Simulation summary

crystal, space group, case, expt., method, remark, valence band maximum below the vacuum level [eV]
3R-MoS2, R3m, "2D slab, 1 layer", "MoS2 (2H monolayer, P63/mmc): ionisation energy 6.02 eV (monolayer, UPS)", DFT-LDA, -, 6.17
TlSe-type InTlS2(1 0 0) surface, -, 11.6 Å film, -, DFT (PBEsol), -, 5.77
Janus PtSSe, P3m1, "sheet, 2 layers", -, DFT-LDA, doubtful, 5.91
alpha-quartz SiO2(0001) surface, -, 10.9 Å film, SiO2 (amorphous): ionisation energy 9.4 eV, DFT (PBE), -, 8.09
β-Ga2O3(1 0 0) surface, -, 11.9 Å film, -, PBE0@PBE, -, 8.78
wurtzite MgTe(11-20) surface, P6_3mc, 11.4 Å film, -, DFT-LDA, -, 6.12
rock-salt MgO(0 0 1) surface, -, 4.3 Å film, MgO (Fm-3m): ionisation energy 9.1 eV (UPS), DFT (PBE), -, 5.28
rhombohedral CdCl2, R-3m, "2D slab, 1 layer", -, PBE+D4, -, 8.12
trigonal Zn3MgS4(11-20) surface, P3m1, 5.7 Å film, -, HSE06@PBE, -, 7.01
HfSSe, -, 2D slab, -, DFT (r2SCAN), -, 6.15
tetragonal PbSnO2, P4/nmm, "2D slab, 1 layer", -, DFT-LDA, doubtful, 4.59
GeSc2SeTe3, Imm2, "(100) surface, 8.6 Å film", -, DFT-LDA, -, 4.82
zinc-blende InSb(1 1 0) surface, -, 13.7 Å film, "ionisation energy 4.77 eV (single crystal, (110) face, photoelectric threshold)", WC, -, 4.50
tetragonal ZrHfSe4(1 0 0) surface, I-4m2, 10.5 Å film, -, DFT (PBE), -, 5.74
monoclinic ZrHf2S6, C2/m, "2D slab, 2 layers", -, DFT-LDA, -, 6.52
InCu3O2, R-3m, "(0001) surface, 6.5 Å film", -, PBE+D3, -, 4.83
BiSb3S3Te3, -, "neutral S on the Te site (STe) (site 1 of 3) in a sheet, 20-atom cell", -, WC, doubtful, 5.69
orthorhombic GeS, Pnma, "sheet, 2 layers", "GeS (orthorhombic (GeS-type, Pnma)): ionisation energy 5.7 eV (photoemission)", DFT (r2SCAN), -, 5.12
WZ GaAs(11-20) surface, -, 8.0 Å film, GaAs (F-43m): ionisation energy 5.56 eV, DFT (PBEsol), -, 5.23
SnGe3Te4, Cm, "(010) surface, 10.6 Å film", -, DFT (PBEsol), -, 4.62
AlGaTe2, -, "neutral Al on the Ga site (AlGa) in a sheet, under -0.8% of biaxial strain in its plane, 36-atom cell", -, optB88-vdW, doubtful, 5.51
rhombohedral ZnCdSeTe(11-20) surface, R3m, 6.6 Å film, -, PBE+D3, -, 5.34
tetragonal ZnS(0 0 1) surface, P4_2/mnm, 15.2 Å film, ZnS (phase not stated): ionisation energy 7.5 eV, HSE06@PBE, -, 6.85
trigonal InScYN3(11-20) surface, P3m1, 6.7 Å film, -, DFT (PBE), -, 3.80